Simulation summary

| Compound | Symmetry | System | observed | Theory | Remark | Result |
|---|---|---|---|---|---|---|
| cubic Zn$_7$Al intermetallic | Fm$\bar{3}$m | - | - | r2SCAN | - | N(E) within ~0.2 eV of E$_F$ 0.260 states/eV per atom |
| tetragonal BaYAu$_2$ intermetallic | P4/mmm | keeping the BaCaAu$_2$ lattice | - | MS-B86bl | doubtful | N(E) within ~0.2 eV of E$_F$ 0.741 states/eV per atom; average band velocity magnitude at E$_F$ 4.899 10⁵ m/s |
| MgMoRh2 | P4/mmm | - | - | LDA | - | N(E) within ~0.2 eV of E$_F$ 0.680 states/eV per atom |
| orthorhombic lanthanum silver silicide LaAg$_3$Si$_2$ | Cmmm | - | - | HSE06 | - | N(E) within ~0.2 eV of E$_F$ 0.292 states/eV per atom |
| Ga2PSb | P3m1 | +1% uniaxial strain along [1-100], other dimensions held | - | mBEEF | - | N(E) within ~0.2 eV of E$_F$ 0.027 states/eV per atom |
| HfPt2Ga | P63/mmc | +1.5% biaxial strain in the (11-20) plane | - | r2SCAN | - | N(E) within ~0.2 eV of E$_F$ 0.378 states/eV per atom; E$_{strain}$ 6.707 meV/atom; average in-plane normal stress (+ tensile, − compressive) 4.154 GPa |
| tetragonal manganese rhodium germanide Mn$_2$RhGe | P4/mmm | - | - | PBEsol | - | N(E) within ~0.2 eV of E$_F$ 0.669 states/eV per atom; average band velocity magnitude at E$_F$ 2.719 10⁵ m/s; near-E$_F$ spin polarization -24.62 %; shear modulus (VRH average) 86.92 GPa; Young's modulus E in the Hill approximation 228.0 GPa; C$_{11}$ 270.5 GPa |
| Heusler Co$_2$ScSn | - | +3% (001) biaxial strain | unstrained Co2ScSn (Fm-3m): ordered moment = 0.55 μB (for Co, magnetization at 5 K) | MS1 | - | N(E) within ~0.2 eV of E$_F$ 0.954 states/eV per atom; average band velocity magnitude at E$_F$ 2.649 10⁵ m/s; near-E$_F$ spin polarization -49.47 %; largest local spin magnetic moment μ$_{spin}$ 1.233 μ_B |